When Th7Fe3 (P6_3mc) (compare: elements) is calculated with GGA-PBEsol, the PBEsol equilibrium volume is 23.92 Å³ per atom, the E_form at the PBEsol level is -0.123 eV atom⁻¹ and the largest atomic magnetic moment calculated with the PBEsol functional is 0.00 μB.
When CaTa2O6 (Pnma) is measured, the volume is 12.41 Å³/atom (diffraction). When calcium metatantalate (Pmc2_1) (compare: structure) is calculated with GGA-PBEsol, the PBEsol equilibrium volume is 12.84 Å³ per atom and the E_form at the PBEsol level is -3.061 eV atom⁻¹.
We ran GGA-PBEsol on (S4)(PF6)2 (C2/m) (compare: mixture) and found that its PBEsol equilibrium volume is 18.03 Å³ per atom and its E_form at the PBEsol level is -2.016 eV atom⁻¹.
When Rb2LiAlF6 (Fm-3m) (compare: structure) is calculated with GGA-PBEsol, the PBEsol equilibrium volume is 13.13 Å³ per atom and the E_form at the PBEsol level is -3.191 eV atom⁻¹.
When Cu2MgO4 (Fd-3m) (compare: mixture) is calculated with GGA-PBEsol, the PBEsol equilibrium volume is 10.25 Å³ per atom, the E_form at the PBEsol level is -1.048 eV atom⁻¹ and the largest atomic magnetic moment calculated with the PBEsol functional is 0.93 μB.
We ran GGA-PBEsol on BaCaCl4 (C2/c) (compare: mixture) and found that its PBEsol equilibrium volume is 29.30 Å³ per atom and its E_form at the PBEsol level is -2.549 eV atom⁻¹.
In experiments on Zn(OH)F (Pnma), the volume is 9.38 Å³/atom (diffraction). We ran GGA-PBEsol on zinc hydroxyfluoride (P3m1) (compare: structure) and found that its PBEsol equilibrium volume is 9.69 Å³ per atom and its E_form at the PBEsol level is -1.642 eV atom⁻¹.
When MnO2 (C2/m) is measured, the volume is 9.73 Å³/atom (diffraction). When MnO2 (pyrolusite, P42/mnm) is measured, the formation enthalpy is -520.03 kJ/mol, or -1.7966 eV/atom (298 K). When γ-manganese dioxide (C2/m) (compare: elements) is calculated with GGA-PBEsol, the PBEsol equilibrium volume is 9.47 Å³ per atom, the E_form at the PBEsol level is -1.725 eV atom⁻¹ and the largest atomic magnetic moment calculated with the PBEsol functional is 2.28 μB.
When Sr4Lu6O13 (P21/m) (compare: mixture) is calculated with GGA-PBEsol, the PBEsol equilibrium volume is 14.01 Å³ per atom and the E_form at the PBEsol level is -3.332 eV atom⁻¹.
We ran GGA-PBEsol on LiLuO2 (I41/amd) (compare: structure) and found that its PBEsol equilibrium volume is 11.70 Å³ per atom and its E_form at the PBEsol level is -2.987 eV atom⁻¹.
When BeCN2 (I-4m2) (compare: structure) is calculated with GGA-PBEsol, the PBEsol equilibrium volume is 9.40 Å³ per atom and the E_form at the PBEsol level is -0.488 eV atom⁻¹.
We ran GGA-PBEsol on K2PtP2 (Cmcm) (compare: mixture) and found that its PBEsol equilibrium volume is 25.70 Å³ per atom and its E_form at the PBEsol level is -0.531 eV atom⁻¹.
In experiments on LiFe5O8 (P4332), the volume is 10.32 Å³/atom (diffraction). We ran GGA-PBEsol on lithium ferrite (F-43m) (compare: structure) and found that its PBEsol equilibrium volume is 9.09 Å³ per atom, its E_form at the PBEsol level is -1.376 eV atom⁻¹ and its largest atomic magnetic moment calculated with the PBEsol functional is 3.12 μB.
We ran GGA-PBEsol on NaLi2AlF6 (Pc) (compare: mixture) and found that its PBEsol equilibrium volume is 10.09 Å³ per atom and its E_form at the PBEsol level is -3.177 eV atom⁻¹.
We ran GGA-PBEsol on LiRhSiO4 (Imma) (compare: mixture) and found that its PBEsol equilibrium volume is 9.62 Å³ per atom and its E_form at the PBEsol level is -1.991 eV atom⁻¹.
Experimentally, CsGeI3 (R3m) has a volume of 42.79 Å³/atom (293 K, diffraction). When CsGeI3 (R3m) (compare: elements) is calculated with GGA-PBEsol, the PBEsol equilibrium volume is 40.51 Å³ per atom and the E_form at the PBEsol level is -0.839 eV atom⁻¹.